monoclinic InGa3Se5 (space group #5)
functional: r2SCAN+rVV10
magnetic moment per atom: 0.00 μ_B/atom

Th5Si4 (space group P6/mmm)
functional: DFT-r2SCAN
B_0: 96 GPa

rhombohedral Tl4Ru4O13 (space group #166)
functional: DFT-r2SCAN
calculated density: 8.83 g/cm3
formation energy with respect to competing phases: -2 meV/atom
cohesive energy: 4.41 eV per atom
DOS(E_F): 0.20 per eV per atom

triclinic Ba4Mn4(P2NO6)(P2O7)3 (space group #1)
functional: r2SCAN+U
volume: 13.2 Å³ per atom

FeRh (space group P4/nmm)
functional: DFT-r2SCAN
maximum local magnetic moment: 3.16 Bohr magnetons
μ_0M_s: 1.79 T
modulus of the electron spin polarization P(E_F): 46 %
energy gain of the FM state over the most stable alternative spin configuration: 16.2 meV per magnetic atom
measured: FeRh (CsCl-type, Pm-3m): saturation moment per atom 1.85 μB (polycrystal, 52.0 at.% Rh; high-temperature ferromagnetic phase, extrapolated to 0 K, magnetization); FeRh (Pm-3m): ordered moment 3.3 μB (for Fe, neutron diffraction)

tetragonal ordered MgSe0.5S0.5 (space group #123)
functional: r2SCAN+rVV10
calculated density: 3.51 g/cm3
formation energy with respect to competing phases: 22 meV/atom
cohesive energy: 3.92 eV per atom

tetragonal Zr2CN (space group #123)
functional: DFT-r2SCAN
magnetic moment per atom: 0.00 μ_B/atom

rhombohedral BaNbReO7 (space group #148)
functional: DFT-r2SCAN
calculated density: 5.64 g/cm3
formation energy with respect to competing phases: 45 meV/atom
cohesive energy: 6.16 eV per atom

orthorhombic Cd15PdTe15 (space group #31)
functional: DFT-r2SCAN
shear elastic modulus: 14 GPa
Young's modulus: 37 GPa

rhombohedral YZrN2 (space group #166)
functional: DFT-r2SCAN
B_0: 216 GPa

trigonal MgMn2O3 (space group #164)
functional: r2SCAN+U
shear elastic modulus: 84 GPa
Young's modulus: 215 GPa

PdTe2 (space group P-3m1)
functional: r2SCAN+D4
exfoliation energy: 35.0 meV/Å^2
non-dispersion part of the exfoliation energy: 18.6 meV/Å^2